DFT results

With r²SCAN, we obtain for Ag1 Ca2 P3 Zn2 (space group P63/mmc, #194) a net magnetic moment of 0.00 μB per atom.

With r²SCAN, we obtain for C2 Eu1 Mg1 O6 (space group R-3, #148) (remark: the magnetic order is undecided) a net magnetic moment of 0.70 μB per atom.

With G0W0@r2SCAN, we obtain for Br6 Cs2 Sc1 Tl1 (space group Fm-3m, #225) (start: r²SCAN) a least direct gap by G0W0 from r2SCAN of 5.37 eV and an excess of the least direct gap over the band gap by G0W0 from r2SCAN of 0.00 eV.

Calculations on Mo1 Nb2 Ti1 (space group Immm, #71) with r²SCAN yield a net magnetic moment of 0.00 μB per atom.

Calculations on MnNiAs (space group Pnma) with r²SCAN yield a theoretical band gap of 0.00 eV.

With r²SCAN, we obtain for Ir2 Mn1 Zr1 (space group Fm-3m, #225) a net magnetic moment of 1.25 μB per atom.

With r2SCAN+U, we obtain for ferric arsenate (FeAsO4) (space group C2221, #20) a net magnetic moment of 0.00 μB per atom.

With r2SCAN+rVV10, we obtain for Ba2BeP2 (space group Pmmn) a net magnetic moment of 0.00 μB per atom.

Experiment gives BeO (P63mc) a cohesive energy of 6.07 eV per atom (atomization enthalpy at 298 K, from measured heats, thermochemical cycle). Experiment gives BeO (wurtzite, P63mc) a density of 3.025 g/cm³ (single crystal). Calculations on beryllium oxide (BeO) (space group P63/mmc, #194) with PBE yield a density of 2.17 g/cm³ and a cohesive energy of 6.06 eV/atom.

With r²SCAN, we obtain for CsPbBiF6 (space group P3m1) a volume of 19.3 Å³ per atom.

Calculations on Bi1 Cl2 S2 Sb1 (space group Pmc21, #26) with r²SCAN yield a theoretical band gap of 1.65 eV.

Calculations on Mn4AsCl5 (space group P2/m) with r2SCAN+U+rVV10 yield a volume of 23.7 Å³ per atom.

Measurements on RbCr(SO4)2 (P-3) find a saturation moment per atom of 0.25 μB (powder, 1.8 K, magnetisation against field). Calculations on RbCr(SO4)2 (space group C2/m) with r²SCAN yield a net magnetic moment of 0.00 μB per atom.

With r²SCAN, we obtain for MnPO4·6H2O (space group P1, #1) a volume of 7.9 Å³ per atom.

With r²SCAN, we obtain for Bi1 O6 Ta1 U1 (space group P-1, #2) (remark: the magnetic order is undecided) a largest atomic moment of 1.70 μB, a magnetisation of 0.19 T and a lead of parallel spins over the best other order of 1 meV per magnetic atom.

With DD-r2SCANH with spin-orbit coupling, we obtain for lanthanum iodide (LaI3) (space group P63/m, #176) an excess of the least direct gap over the band gap by DD-r2SCANH of 0.00 eV.

With PBEsol+DMFT at 600 K with a fixed double counting, paramagnetic, we obtain for As3 Mn4 Ni4 Sn1 (space group I-42m, #121) (double counting: fixed, kelvin: 600) a paramagnet's gap by DMFT of 0.0 eV, a paramagnet's largest lasting local moment along one axis by DMFT of 3.7 μB and a largest instantaneous local moment along one axis by DMFT of 3.80 μB.

With r2SCAN+rVV10, we obtain for Br4 Cs2 Mo1 (space group P4/mmm, #123) a volume of 35.9 Å³ per atom.

With r2SCAN+rVV10, we obtain for Cs1 Mg1 P1 (space group P4/nmm, #129) a volume of 28.4 Å³ per atom.

Measurements on NaCrGe2O6 (C2/c) find a volume of 11.41 Å³/atom (295 K, diffraction). With r²SCAN, we obtain for NaCrGe2O6 (space group C2/c) a volume of 11.4 Å³ per atom.

With HSE06, we obtain for cubic perovskite LiEuH3 a theoretical band gap of 0.80 eV.

Calculations on Au2 Cu1 Rb3 S3 (space group P21/m, #11) with r2SCAN+rVV10 yield a density of 4.87 g/cm³ and a cohesive energy of 3.43 eV/atom.

Calculations on LuOI (space group P4/nmm) with r2SCANh yield a formation energy of -2.95 eV per atom.

With r2SCAN+U, we obtain for Cs2 F6 K1 Mo1 (space group Fm-3m, #225) (remark: the magnetic order is undecided) a net magnetic moment of 0.30 μB per atom.